Calculated properties

With GAM, we obtain for monoclinic Al<sub>2</sub>Ti in P2/m a volume of 15.7 Å³/atom. Experiment gives Al2Ti (Cmmm) a volume of 16.09 Å³/atom (diffraction). With hybrid DFT (HSE06), we obtain for HfCuSn in P63mc (-1% uniaxial strain along [1-100]) a volume of 18.4 Å³/atom. With MACE-MPA-0 (machine-learned potential), we obtain for tetragonal CdZnS<sub>2</sub> in I-42d a volume of 23.0 Å³/atom. With BEEF-vdW, we obtain for trigonal ZrHf<sub>4</sub>S<sub>6</sub>Se<sub>4</sub> in P3m1 a volume of 25.6 Å³/atom. With DFT (r2SCAN), we obtain for Cs2BaCd2Se4 in C2/m (+2.4% uniaxial strain along [100]) a volume of 36.4 Å³/atom. With hybrid DFT (HSE06), we obtain for cubic MgAgAuY in F-43m a volume of 20.9 Å³/atom. With r2SCAN+D3(BJ), we obtain for monoclinic TiHfS<sub>6</sub> in Pm a volume of 19.4 Å³/atom. Calculations on hexagonal CdZn<sub>3</sub>La<sub>2</sub> in P-6m2 with DFT (PBEsol) yield a volume of 22.5 Å³/atom. Calculations on monoclinic Ga<sub>4</sub>SiO<sub>8</sub> in C2/m (+1.5% biaxial strain in the (001) plane) with PET-OMAD-S (machine-learned potential) yield a volume of 10.8 Å³/atom. Calculations on B19 AuTi martensite (+0.5% biaxial strain in the (001) plane) with DFT (PBEsol) yield a volume of 16.3 Å³/atom. Experiment gives unstrained AuTi (Pm-3m) a volume of 17.23 Å³/atom (diffraction). Calculations on monoclinic Ag<sub>4</sub>AuCu in C2/m with hybrid DFT (HSE06) yield a volume of 16.8 Å³/atom. With DFT (r2SCAN), we obtain for tetragonal Au<sub>4</sub>V<sub>3</sub>Nb in I4/mmm a volume of 16.4 Å³/atom. Calculations on monoclinic Hg<sub>3</sub>STe<sub>2</sub> in Cc with B3PW91 yield a volume of 32.4 Å³/atom. With DFT (PBEsol), we obtain for hexagonal CuPtLa<sub>2</sub>P<sub>2</sub> in P-6m2 a volume of 20.2 Å³/atom. With DFT (r2SCAN), we obtain for cubic SnHfPd<sub>6</sub> in Fm-3m a volume of 15.9 Å³/atom. With PBEsol+D3(BJ), we obtain for rhombohedral GeC in R-3m a volume of 12.1 Å³/atom.